Li2WO4 [P212121] was studied in DFT-r2SCAN, where its volume equals 10.2 Å³ per atom. In experiments on Li2WO4 (C2/c), the volume is 10.36 Å³/atom (diffraction).
Within DFT-PBE, Li2TiNiAl4 [P4/mmm] is found to have a volume of 14.4 Å³ per atom.
Within G₀W₀@r²SCAN (with r²SCAN's spin-orbit coupling added), Ge<sub>4</sub>Se<sub>3</sub>I<sub>2</sub> [P-3m1] is found to have a theoretical least direct gap by G0W0 with spin-orbit coupling of 0.86 eV and a theoretical excess of the least direct gap over the band gap by G0W0 with spin-orbit coupling of 0.00 eV.
AlBeBaI<sub>7</sub> [P1] was studied in r²SCAN+rVV10, where its density equals 4.23 g/cm³ and its cohesive energy equals 3.09 eV/atom.
ReAlBi<sub>2</sub>O<sub>8</sub> [Pm] was studied in DFT-r2SCAN, where its theoretical band gap equals 3.66 eV.
VBa<sub>2</sub>N<sub>3</sub> [Cmce] was studied in r²SCAN, of the electrons alone, at long wavelengths, where its birefringence equals 0.131 and its refractive index equals 2.542.
Within DFT-r2SCAN, NaBCl4 [I-42m] is found to have a theoretical band gap of 6.11 eV.
Within r²SCAN+rVV10, NbCoTe<sub>2</sub> [Cmce] is found to have a density of 7.44 g/cm³, a cohesive energy of 4.57 eV/atom and a states at Fermi level of 0.54 per eV per atom.
TaAg<sub>2</sub>RbSe<sub>4</sub> [Ama2] was studied in DFT-HSE06, where its theoretical band gap equals 2.53 eV.
Within DFT-r2SCAN, Th<sub>2</sub>N<sub>2</sub>Te [P-3m1] is found to have a net magnetic moment of 0.00 μB per atom.
Within DFT-PBEsol, InPd<sub>4</sub>RhSe [P4/mmm] is found to have a formation energy of -0.32 eV per atom.
Th<sub>2</sub>SiN<sub>4</sub> [Fddd] was studied in DFT-r2SCAN, where its net magnetic moment equals 0.00 μB per atom.
Within DFT-r2SCAN, MgLiN [Pnma] is found to have a density of 2.43 g/cm³, an energy above competing phases of -63 meV/atom and a cohesive energy of 3.47 eV/atom. In the lab, MgLiN (antifluorite type) shows a density of 2.41 g/cm³.
Within DFT-r2SCAN, Sn<sub>2</sub>Hg<sub>2</sub>Sr [I4/mmm] is found to have a volume of 28.5 Å³ per atom.
Zr<sub>5</sub>Po<sub>3</sub>Cl<sub>22</sub> [P1] was studied in HSE06+D3, where its formation energy equals -1.72 eV per atom.
Within DFT-HSE06, TaSn<sub>2</sub>F<sub>9</sub> [P-3m1] (remark: without LO-TO splitting) is found to have a highest zone-center phonon frequency of 695 cm⁻¹.